We ran DFT-PBEsol on Cs2TlCl3 (Immm) and found that its formation energy per atom is -1.66 eV/atom.
We ran PET-OMat-S (machine-learned potential) on W4CuAgGa2 (Pm) and found that its formation energy per atom is 0.17 eV/atom.
We ran BEEF-vdW on TiPt7 (I4/mmm) and found that its formation energy per atom is -0.45 eV/atom.
We ran r²SCAN+rVV10 on La3Se4 (R-3m) and found that its formation energy per atom is -2.18 eV/atom. In experiments on La3Se4 (I-43d), the formation enthalpy is -1340 kJ/mol (298 K).
When titanium monoboride (I4_1/amd) is calculated with DFT (r2SCAN), the formation energy per atom is -0.87 eV/atom. Measurements on TiB (Pnma) find a formation enthalpy of -160 kJ/mol, or -0.829 eV/atom (298 K).
We ran hybrid DFT (HSE06) on hafnium silicate (F-43m) and found that its formation energy per atom is -3.16 eV/atom. As measured, HfSiO4 (hafnon (zircon structure), I41/amd) has a formation enthalpy of -2050.6 kJ/mol, or -3.5422 eV/atom (298 K, drop solution calorimetry).
When La2AuAgSi2 (P-6m2) is calculated with SevenNet-0 (machine-learned potential), the formation energy per atom is -0.70 eV/atom.
We ran SevenNet-l3i5+D3(BJ) (machine-learned potential) on SbICl6 (P-42_1m) and found that its formation energy per atom is -0.65 eV/atom.
We ran DFT (r2SCAN) on V6SnSi (Pm-3) and found that its formation energy per atom is -0.28 eV/atom.
When titanium disilicide (Cmmm) is calculated with DFT-PBEsol, the formation energy per atom is -0.53 eV/atom. As measured, TiSi2 (orthorhombic, Fddd) has a formation enthalpy of -42.9 kcal/mol.
We ran DFT-PBEsol on CoPt3Ni4 (Imm2) and found that its formation energy per atom is -0.07 eV/atom.
We ran LAK on Ag2CuSbS4 (I-42m) (remark: doubtful: it includes the strain energy of another functional's geometry) and found that its formation energy per atom is -0.31 eV/atom.
When Hf2NbGeO8 (Cmmm) is calculated with DFT-PBEsol, the formation energy per atom is -2.89 eV/atom.
We ran r²SCAN+D3(BJ) on Ca2MnO3Br (P4/nmm) (remark: not the ground state) and found that its formation energy per atom is -2.74 eV/atom.
We ran SevenNet-l3i5 (machine-learned potential) on Fe4Pd3Ni (I4/mmm) and found that its formation energy per atom is -0.09 eV/atom.
We ran MS-B86bl on Co4IrAl5 (P4/mmm) (remark: doubtful: it includes the strain energy of another functional's geometry) and found that its formation energy per atom is -0.71 eV/atom.
We ran DFT (r2SCAN) on GdNiBi2 (P4/nmm) (remark: doubtful: it includes the strain energy of another functional's geometry) and found that its formation energy per atom is -0.49 eV/atom.
When BiSbTe (P4/nmm) is calculated with DFT (r2SCAN), the formation energy per atom is 0.06 eV/atom.
When CoAg2PdIn2 (P3m1) is calculated with DFT (r2SCAN), the formation energy per atom is -0.09 eV/atom.
When SnBi2HfO6 (R3) is calculated with DFT (r2SCAN), the formation energy per atom is -1.94 eV/atom.
When Pt5Al3 (Pbam) is calculated with DFT (LDA) (remark: doubtful: it includes the strain energy of another functional's geometry), the formation energy per atom is -0.97 eV/atom. As measured, it has a formation enthalpy of -704 kJ/mol (quoted from the de Boer and Pretorius compilations).
When Nb2CrAg (P4/mmm) is calculated with RPA@r²SCAN, the formation energy per atom is 0.24 eV/atom.
We ran DFT (r2SCAN) on HoY2O4I (P4/mmm) and found that its formation energy per atom is -3.51 eV/atom.
We ran hybrid DFT (HSE06) on Hf3Sn (Pm-3n) and found that its formation energy per atom is -0.21 eV/atom.